* NbTaNa2O6 (P4/mmm, #123): MACE-MPA-0 (machine-learned potential) K_0 183 GPa
* Pt2NI (P-4m2, #115): MACE-MPA-0 (machine-learned potential) K_0 71 GPa
* Eu3Ga (Fm-3m): SevenNet-l3i5 (machine-learned potential) K_0 24 GPa
* AlInSc2N4 (Cm, #8): PET-OMat-S (machine-learned potential) K_0 192 GPa
* Al3VN (Pm-3m, #221): SevenNet-l3i5 (machine-learned potential) K_0 94 GPa
* Pt (Fm-3m): DFT-PBE K_0 246 GPa; vs experiment: bulk modulus = 278 GPa (compressibility)
* InGa2Al3P6 (Pm): PET-OMat-S+D3(BJ) (machine-learned potential) K_0 81 GPa
* ordered In0.5Ga0.5As (P3m1, #156): SevenNet-l3i5 (machine-learned potential) K_0 50 GPa
* rutile-type ZrO2 (P4_2/mnm, #136): rigid-ion Morse (force field) K_0 264 GPa; vs experiment: ZrO2 (phase not stated): bulk modulus = 212 GPa
* B4P3N (P-43m, #215): SevenNet-l3i5 (machine-learned potential) K_0 158 GPa
* HfGeO4 (P-42_1m, #113): SevenNet-0 (machine-learned potential) K_0 197 GPa; vs experiment: HfGeO4 (I41/a): bulk modulus = 242 GPa (high-pressure angle-dispersive powder X-ray diffraction)
* B1 AlP: revPBE+D3(BJ) K_0 117 GPa; vs experiment: AlP (F-43m): bulk modulus = 95 GPa
* rock-salt LaS (Fm-3m): DFT-PBEsol K_0 91 GPa; vs experiment: bulk modulus = 83 GPa (fcc)
* ordered Zr0.5Ti0.5H2 (C2/m, #12): MACE-MPA-0 (machine-learned potential) (remark: doubtful) K_0 143 GPa
* MoN (P6_3mc, #186): SevenNet-l3i5 (machine-learned potential) K_0 252 GPa; vs experiment: MoN (δ, hexagonal): bulk modulus = 345 GPa
* CdLi3 (Fm-3m, #225): PET-OMAD-S (machine-learned potential) K_0 24 GPa
* Ag6GaSn (Pmm2): PET-MAD-S 1.6 (machine-learned potential) K_0 78 GPa
* spinel Si3N4: vdW-DF-cx K_0 283 GPa; vs experiment: bulk modulus = 308 GPa (γ)
* MgZnTe2 (R3m): DFT (LDA) K_0 46 GPa
* CdCaSSe (Pmm2, #25): revPBE K_0 38 GPa
* In4Ga3As7 (R3m), R3m order with 29% unlike pairs: PET-OMAD-S+D3(BJ) (machine-learned potential) K_0 62 GPa
* ordered GaP0.25Sb0.75 (Pmm2, #25), lattice fixed to that of In4PSb3: DFT-r2SCAN K_0 18 GPa
* Sn2Si4C5Ge (Pm): PET-OMat-S (machine-learned potential) K_0 140 GPa
* MgPb3 (Pm-3m): EAM (force field) K_0 47 GPa